| Compound | Space group | System | Functional | Volume [Å³/atom] | expt. |
|---|---|---|---|---|---|
| hexagonal La2O2S | - | ε_biax = -0.75% in the (0001) plane | PBE | 19.7 | unstrained La2O2S (P-3m1): volume = 19.70 Å³/atom (diffraction) |
| orthorhombic ZrSi | Cmmm | - | PET-MAD-S 1.6 (machine-learned potential) | 18.4 | ZrSi (Cmcm): volume = 17.49 Å³/atom (diffraction) |
| Mn2NiO3 | P-3m1 | - | rigid-ion Morse (force field) | 10.3 | - |
| monoclinic Tl3Cu5O4 | C2 | - | MACE-MPA-0 (machine-learned potential) | 19.0 | - |
| hexagonal TaC | P6_3mc | relaxed from P63mc polymorph 1 | PBEsol | 13.7 | TaC (Fm-3m): volume = 11.04 Å³/atom (diffraction) |
| SnPbSi2Ge4 | I-4 | +1% biaxial strain in the (001) plane | PET-OMat-S (machine-learned potential) | 26.4 | - |
| orthorhombic W2MoO9 | Cmmm | - | PBEsol | 15.0 | - |
| CdHgSSe | P3m1 | - | PBEsol | 26.9 | - |
| rhombohedral La2ScAlO6 | R-3 | uniaxial [1-100] strain of +0.5% | PET-OMat-S (machine-learned potential) | 12.3 | - |
| rhombohedral TiPd | R-3m | - | r2SCAN | 15.7 | TiPd (Pm-3m): volume = 16.08 Å³/atom (diffraction) |
| orthorhombic CrW | Cmmm | - | PET-OMat-S (machine-learned potential) | 14.1 | - |
| hexagonal HgBi2 | P6/mmm | - | LDA | 28.0 | - |
| orthorhombic FeMnNi | Fmm2 | uniaxial [100] strain of +1% | PBE | 11.1 | - |
| monoclinic Co2InAs | P2_1 | - | PBEsol | 13.9 | - |
| monoclinic GaAlNP | Pm | - | PBEsol | 15.2 | - |
| tetragonal PbFe2SnO6 | P4/mmm | - | PET-OMat-S (machine-learned potential) | 11.9 | - |